Calculated properties

[r2SCAN meta-GGA] cubic InAlO3 (Pm-3m): unit cell dimension a = 3.667 angstrom, density = 6.394 g/cc, mean NN distance = 1.985 angstrom
[SevenNet-l3i5 (machine-learned potential)] trigonal HfTiTaN3 (P3m1): bulk modulus = 271 GPa
[DFT-LDA] delafossite AuAlO2 (R-3m): conduction-band effective mass = 0.61 m₀
[DFT (PBE)] PtNi3Si4 (Pmc21), +1% uniaxial strain along [100]: electronic density of states near the Fermi level (within about 0.4 eV) = 0.273 states/eV per atom, axial stress under uniaxial loading (tensile positive) = 1.087 GPa
[RPBE] Zr2TiSiO8 (Cmm2) (remark: doubtful: it includes the strain energy of another functional's geometry): heat of formation = -2.84 eV/atom
[DFT-LDA] hexagonal V3Si (P63/mmc) (remark: doubtful: it includes the strain energy of another functional's geometry): heat of formation = -0.27 eV/atom [measured: V3Si (Pm-3n): formation enthalpy -36.9 kcal/mol (298 K)]
[HSE06 hybrid DFT] PtZrTiS6, isolated sheet, +1.5% equibiaxial in-plane strain: electron affinity χ = 5.06 eV
[DFT-LDA] cubic Cd4TeO7 (F-43m) (remark: doubtful): mean NN distance = 1.982 angstrom, unit cell dimension a = 9.066 angstrom
[MACE-MPA-0 (machine-learned potential)] tetragonal Hf2GeSiO8 (I-4): G_Hill = 96.47 GPa, E_Hill = 252.9 GPa, second-order elastic constant C11 = 411.2 GPa, second-order elastic constant C12 = 168.2 GPa, second-order elastic constant C13 = 140.2 GPa, second-order elastic constant C33 = 312.0 GPa
[PW91] tetragonal BaNi2Bi2O (P4/mmm) (remark: doubtful): electronic density of states near the Fermi level (within about 0.2 eV) = 0.669 states/eV per atom
[r²SCAN+rVV10] trigonal TaWS2Se2 (P3m1), biaxially strained by +1.5% in the (0001) plane, cell otherwise fixed: strain-induced change in total energy = 7.001 meV atom⁻¹, mean in-plane stress σ∥ (positive = tensile) = 3.670 GPa
[GW (G0W0@PBE)] hexagonal MoSeTe (P63mc), -1% equibiaxial strain in (0001): computed minimum vertical band gap = 1.571 eV
[DFT (PBE)] bcc Mo, +0.75% equibiaxial strain in (001): density = 10.01 g/cc, mean NN distance = 2.745 angstrom, shortest Mo–X distance (X in the first shell) = 2.745 angstrom, maximum distance from Mo to its first-shell neighbors = 2.745 angstrom, εzz (z normal to the (001) plane) = -0.461 % [measured: unstrained Mo (bcc, Im-3m): density 10.22 g/cm³ (293 K)]
[DFT (PBEsol)] hexagonal PdMnSi (P-62m): electronic density of states near the Fermi level (within about 0.2 eV) = 0.693 states/eV per atom, degree of spin polarisation around EF = -26.01 %, largest local magnetic moment (spin contribution) = 2.430 μ_B
[r2SCAN meta-GGA] orthorhombic GaInAlN3 (Imm2): average volume per atom = 10.2 Å³ per atom
[PET-OMAD-S (machine-learned potential)] BaSrTi2O6 (P4/mmm), -1.5% uniaxial strain along [001]: strain-induced change in total energy = 2.361 meV atom⁻¹, axial stress under uniaxial loading (tensile positive) = -4.218 GPa
[PBE0@PBE] tetragonal Li4NH (I41/a), +2% equibiaxial strain in (100): computed Eg = 3.65 eV
[r2SCAN meta-GGA] tetragonal Pb2HfSnO6 (P4/mmm) (remark: doubtful): reciprocal of the direction-averaged inverse hole effective mass = 1.637 m₀
[rVV10] orthorhombic HfGeSi2O8 (Pmm2) (remark: doubtful): reciprocal of the direction-averaged inverse hole effective mass = 1.391 m₀
[AM05] rhombohedral CuBiTe2 (R3m) (remark: doubtful: it includes the strain energy of another functional's geometry): heat of formation = 0.06 eV/atom [measured: CuBiTe2 (phase not stated): formation enthalpy -61.3 kJ/mol (298 K, EMF)]
[DFT-LDA] trigonal TiNbCrN3 (P-3m1), P-3m1 configuration, 33% heteroatomic pairs: electronic density of states near the Fermi level (within about 0.4 eV) = 0.527 states/eV per atom, degree of spin polarisation around EF = 7.79 %, largest local magnetic moment (spin contribution) = 1.760 μ_B
[PBE+D3(BJ)] rhombohedral InS (R3m) (remark: without LO-TO splitting): highest-frequency Γ mode without LO–TO splitting = 291 cm-1 [measured: InS (Pnnm): highest zone-centre phonon 317.6 cm⁻¹ (single crystal, 300 K, Raman scattering)]
[PET-MAD-S 1.6 (machine-learned potential)] orthorhombic W3MoO12 (Amm2), uniaxially strained by -2.4% along [010]: average volume per atom = 13.9 Å³ per atom
[HSE06 hybrid DFT] AlVTe4, isolated sheet, +1.6% equibiaxial in-plane strain: largest local magnetic moment (spin contribution) = 1.389 μ_B